Computed values

Compound  Space group  Theory  Result  lab value
Bi₂F₈Hg  C2/m  r²SCAN with spin-orbit coupling  r2SCAN+SOC band gap 3.45 eV  -
BeMnPd₂  P4/mmm  r2SCAN meta-GGA  average volume per atom 13 A^3/atom  -
LaO₂Rb  R-3m  HSE06 hybrid DFT  theoretical energy gap 4.9 eV  -
NaLaSe2  R-3m  r2SCAN meta-GGA  magnetic moment 0.0 μ_B/atom  -
NH4HPCl3  P-1  r²SCAN+D4  theoretical energy gap 3.1 eV  -
CsCuSe  Cmce  r²SCAN+rVV10  average volume per atom 29 A^3/atom  -
ilmenite sodium niobate  -  r²SCANh  magnetic moment 0.0 μ_B/atom  -
green phase Y211  -  a test of r²SCAN's magnetic order (no splitting calculated)  mean altermagnetic spin-splitting energy calculated with the HSE06 hybrid functional 0.000 eV  -
Cu₂F₇Ti  P2₁  r²SCAN+U  crystallographic density Dx 4.06 g/cm3; Fermi-level density of states 0.35 per eV per atom  -
I₃KPd  P2/m  r²SCAN+rVV10  magnetic moment 0.0 μ_B/atom  -
Ca2Cd3Zn  R-3m  r2SCAN meta-GGA  formation energy -0.3 eV/atom  -
potassium trisulfide  Cmc2₁  DFT (PBE)  formation energy -0.8 eV/atom  formation enthalpy -467 kJ/mol, or -0.969 eV per atom (at 298 K, from a table of recommended values)